Calculated properties

- Li2ZnRhF8 [Cmmm]: r2SCAN meta-GGA average volume per atom 11 A^3/atom
- V2B [I4/mcm]: r2SCAN meta-GGA average volume per atom 10 A^3/atom
- Sc4NiRu2Zn [R-3m]: r2SCAN meta-GGA average volume per atom 17 A^3/atom
- CoNiGa2 [Cmcm]: r2SCAN meta-GGA average volume per atom 12 A^3/atom
- Ag6NiF8 [R-3]: r2SCAN+U average volume per atom 14 A^3/atom
- Pb2(CN2)Cl2 [C2/m]: r2SCAN meta-GGA average volume per atom 22 A^3/atom
- KPbScCl6 [P-31c]: r2SCAN+rVV10 average volume per atom 30 A^3/atom
- FePdGa2 [P4/mmm]: r2SCAN meta-GGA average volume per atom 13 A^3/atom
- Cs2PbBrCl3 [I4mm]: r2SCAN+rVV10 average volume per atom 39 A^3/atom
- Cm(BF4)3 [P63/m]: r2SCAN meta-GGA average volume per atom 13 A^3/atom
- C4H6AgF6N2Sb [P21/c]: r2SCAN+rVV10 average volume per atom 12 A^3/atom [measured: volume = 12.90 Å³/atom (100 K, diffraction)]
- hexagonal NbSi2: r2SCAN meta-GGA average volume per atom 15 A^3/atom [measured: volume = 14.60 Å³/atom (diffraction)]
- Sc3I7Br [P3m1]: r2SCAN+rVV10 average volume per atom 35 A^3/atom
- La4FeGa [P-1]: r2SCAN meta-GGA average volume per atom 30 A^3/atom
- Mg4GeS6 [Cc]: r2SCAN meta-GGA average volume per atom 22 A^3/atom
- SrPtSi2 [R-3m]: r2SCAN meta-GGA average volume per atom 21 A^3/atom
- Y5ScCu6 [Immm]: r2SCAN meta-GGA average volume per atom 20 A^3/atom
- half-Heusler FeZrTe: r2SCAN meta-GGA average volume per atom 19 A^3/atom
- NaMgSbS3 [P21/m]: r2SCAN+rVV10 average volume per atom 21 A^3/atom
- Cs3Cr2Se4 [C2/c]: r2SCAN+rVV10 average volume per atom 34 A^3/atom
- TcI2Cl2 [Immm]: r2SCAN+rVV10 average volume per atom 28 A^3/atom
- FeRu2(CO)6Cl6·8H2O [P-1]: r2SCAN+U+rVV10 average volume per atom 13 A^3/atom [measured: volume = 13.11 Å³/atom (100 K, diffraction)]
- BaMn2TiSi2O10 [P21/m]: r2SCAN+U average volume per atom 13 A^3/atom
- CaLaRhPt [Amm2]: r2SCAN meta-GGA average volume per atom 23 A^3/atom
- CaMgAg [C2/m]: r2SCAN meta-GGA average volume per atom 25 A^3/atom
- C13H12O2S2 [P-1]: r2SCAN+rVV10 average volume per atom 10 A^3/atom
- Na2CaPuBr8 [P2/m]: r2SCAN+rVV10 average volume per atom 32 A^3/atom
- Ti2VPd [P4/mmm]: r2SCAN meta-GGA average volume per atom 15 A^3/atom
- Ag2U3S8 [C2/m]: r2SCAN+rVV10 average volume per atom 25 A^3/atom
- CaEuAu2Ge2 [Imm2]: r2SCAN meta-GGA average volume per atom 22 A^3/atom
- MoSi2 [Pnma]: r2SCAN meta-GGA average volume per atom 14 A^3/atom [measured: MoSi2 (I4/mmm): volume = 13.42 Å³/atom (diffraction)]
- NbMnIrAl [F-43m]: r2SCAN meta-GGA average volume per atom 14 A^3/atom